DFT results

According to r²SCAN, W3VMn8 (P3m1, no. 156) (+1.2% biaxial strain in the (0001) plane) has a cell volume per atom of 12.2 Å^3/atom.

According to rVV10, BaSbTe2F (P21/c) has a cell volume per atom of 32.3 Å^3/atom.

According to PET-OMat-S+D3(BJ) (machine-learned potential), SbOBr (P4/nmm) has a cell volume per atom of 19.8 Å^3/atom.

According to r²SCAN+rVV10, Ta4MoSSe9 (R3m, no. 160) (+1.2% biaxial strain in the (0001) plane) has a cell volume per atom of 22.0 Å^3/atom.

At the rev-vdW-DF2 level, HfW2O8 (hafnium tungstate) (P-3m1, no. 164) shows a cell volume per atom of 16.2 Å^3/atom.

According to r²SCAN, Mn4NiGa5 (P4/mmm, no. 123) has a cell volume per atom of 13.2 Å^3/atom.

At the SevenNet-l3i5 (machine-learned potential) level, Mg2Ir3Ga (R-3m) shows a cell volume per atom of 16.3 Å^3/atom.

At the r²SCAN level, NbW2Al (I4/mmm) shows a cell volume per atom of 16.0 Å^3/atom.

According to HSE, WCo3Si5 (I-4m2, no. 119) (-0.8% biaxial strain in the (001) plane) has a cell volume per atom of 12.9 Å^3/atom.

According to r²SCAN+rVV10, MnSn2TaO8 (Immm, no. 71) has a cell volume per atom of 11.6 Å^3/atom.

At the r²SCAN level, MnTeS2 (R-3m, no. 166) (remark: doubtful) shows a cell volume per atom of 22.1 Å^3/atom.

At the r²SCAN+rVV10 level, 2H-tungsten diselenide (P63/mmc, no. 194) shows a cell volume per atom of 20.8 Å^3/atom. In the lab, it shows a volume of 20.15 Å³/atom (diffraction).